Calculated properties

[MACE-MPA-0 (machine-learned potential)] Cs2AuInCl6 (#31): atomic volume = 33.5 Å^3/atom
[MACE-MPA-0 (machine-learned potential)] IrCoAl2 (Fm-3m), +2% uniaxial strain along [111]: atomic volume = 13.0 Å^3/atom
[SevenNet-0+D3(BJ) (machine-learned potential)] MgZnTe2 (#31): atomic volume = 30.5 Å^3/atom
[PBEsol] paraelectric lithium metatantalate, uniaxially strained by -0.75% along [1-100]: atomic volume = 10.6 Å^3/atom; vs experiment: unstrained LiTaO3 (R3c): volume 10.57 Å³/atom (293 K, diffraction)
[PET-MAD-S 1.6 (machine-learned potential)] Cu2In2SSe3 (C2), +3% biaxial strain in the (100) plane: atomic volume = 24.1 Å^3/atom
[PBE] Ni2CuAl5 (#6): atomic volume = 13.7 Å^3/atom
[PBEsol] EuAu2Sn (#225), +2.4% (110) biaxial strain: atomic volume = 22.1 Å^3/atom
[CHGNet 0.3.0 (machine-learned potential)] infinite-layer CaFeO2 (#123): atomic volume = 12.9 Å^3/atom; vs experiment: volume 12.69 Å³/atom (diffraction)
[PBEsol] Sn3Sb2 (#224): atomic volume = 35.2 Å^3/atom
[PBE] HfVSiGe (Pmm2): atomic volume = 16.0 Å^3/atom
[PBE] ScInN2 (R-3m), +2.4% biaxial strain in the (0001) plane: atomic volume = 12.8 Å^3/atom
[LDA] PtCu3 (#221): atomic volume = 11.9 Å^3/atom